formula  symmetry  system  theory  volume per atom [Å^3/atom]  observed
CdHg2Te3  C2  -  GGA-PBEsol  30.1  -
orthorhombic HfTaGeO6  Imm2  -  GGA-PBEsol  10.2  -
tetragonal Cd2ZnTe3  I-4m2  pressure: 3 GPa  BLYP  33.7  -
rhombohedral MgAl  R-3m  -  GGA-PBEsol  19.1  -
tetragonal Ga4P2AsSb  I-4  -  PET-MAD-S 1.6+D3(BJ) (machine-learned potential)  22.4  -
monoclinic HfS3  P2_1/m  ε_biax = +3% in the (001) plane  SevenNet-l3i5+D3(BJ) (machine-learned potential)  20.6  -
rhombohedral ScLaTiAlO6  R3  -  LDA  11.0  -
HfTi2NiSi4  Pm  -0.75% biaxial strain in the (100) plane  r²SCAN  15.0  -
hexagonal Zr3Al3C5  P6_3/mmc  -  PET-MAD-S 1.6 (machine-learned potential)  12.2  -
monoclinic HfTi5C3N3  Cm  ε_biax = +3.6% in the (100) plane  GGA-PBEsol  10.6  -
orthorhombic NbNiSi4  F222  pressure: 4 GPa  PET-MAD-S 1.6 (machine-learned potential)  13.1  -
monoclinic Ga2AlAs3  Cm  -0.5% uniaxial strain parallel to [100]  GFN1-xTB (tight binding)  23.2  -
tetragonal HfO2  P4_2/nmc  ε_biax = +3% in the (001) plane  optB88-vdW  11.6  unstrained HfO2 (P21/c): volume 11.53 Å³/atom (diffraction)
monoclinic Y2Sc3N5  C2/m  ε_biax = +2% in the (100) plane  GGA-PBEsol  12.9  -
hexagonal MgI2  P6_3mc  -  LDA  32.1  MgI2 (P-3m1): volume 34.18 Å³/atom (150 K, diffraction)
Li4AgBr5  I4/mmm  at 1 GPa  PET-MAD-S 1.6 (machine-learned potential)  21.0  -